[r²SCAN] Sr2GeSe4 [Ama2], -2.25% biaxial strain in the (001) plane: average volume per atom = 28.6 Å^3/atom [lab value: unstrained Sr2GeSe4 (Ama2): volume 28.70 Å³/atom (diffraction)]
[r2SCAN+rVV10] Mg2GeS4 [I-42m]: average volume per atom = 23.6 Å^3/atom
[PBEsol] niobium tungsten molybdenum carbide NbW2Mo2C5 [P3m1]: average volume per atom = 10.4 Å^3/atom
[r²SCAN] antifluorite Mg2C, under biaxial strain of +1.5% in the (001) plane: average volume per atom = 13.7 Å^3/atom
[r2SCAN+SOC] mercury thallium lead chloride HgTl2PbCl4 [C2/m], under biaxial strain of -3% in the (100) plane: average volume per atom = 30.4 Å^3/atom
[HSE06] yttrium scandium indium nitride YSc3In2N6 [P3m1], under biaxial strain of +1.5% in the (10-10) plane: average volume per atom = 12.5 Å^3/atom
[PBEsol] iridium antimonide IrSb3 [Im-3]: average volume per atom = 24.9 Å^3/atom [lab value: volume 24.73 Å³/atom (diffraction)]
[r²SCAN] Cd2Be3S2Te3 [R3m]: average volume per atom = 23.8 Å^3/atom
[MACE-MPA-0+D3(BJ) (machine-learned potential)] HfZr2S4Se2 [Cm]: average volume per atom = 22.7 Å^3/atom
[r²SCAN] intermetallic NiPtAl2 [I-4m2]: average volume per atom = 13.2 Å^3/atom
[r²SCAN] magnesium zinc tungsten arsenide MgZn2WAs4 [I-42m]: average volume per atom = 23.8 Å^3/atom
[r²SCAN] GeSiCSn [Cc], pressure: 10 GPa: average volume per atom = 16.5 Å^3/atom
[HSEsol] intermetallic YScCu [I4mm]: average volume per atom = 22.1 Å^3/atom
[AM05] Hg3In3As2PSe3 [Cm], under biaxial strain of +3% in the (010) plane: average volume per atom = 29.6 Å^3/atom
[PBEsol] yttrium nitride YN [P63/mmc]: average volume per atom = 16.8 Å^3/atom [lab value: YN (Fm-3m): volume 14.65 Å³/atom (diffraction)]
[PBEsol] MgCdPt2In2 [P-4m2], +1% biaxial strain in the (001) plane: average volume per atom = 21.2 Å^3/atom
[PBEsol] C15 NaPt2 [Fd-3m]: average volume per atom = 17.4 Å^3/atom [lab value: volume 17.45 Å³/atom (diffraction)]
[LDA] BSi2P [I-42d], +1.2% uniaxial deformation along [100]: average volume per atom = 15.0 Å^3/atom
[PET-OMat-S (machine-learned potential)] CrB-type YGe: average volume per atom = 23.0 Å^3/atom
[PBEsol+D3] SrMgAl4 [P6/mmm]: average volume per atom = 21.6 Å^3/atom
[r2SCAN+D3(BJ)] In5P4As [Imm2]: average volume per atom = 25.9 Å^3/atom
[HSE06+D3(BJ)] HfSn2Se6 [R-3], +3.6% uniaxial strain along [11-20]: average volume per atom = 25.1 Å^3/atom
[LDA] intermetallic TaIrRhZn [I-4m2]: average volume per atom = 14.3 Å^3/atom
[HSE06] KNa2Au3Sb2 [R-3m]: average volume per atom = 27.1 Å^3/atom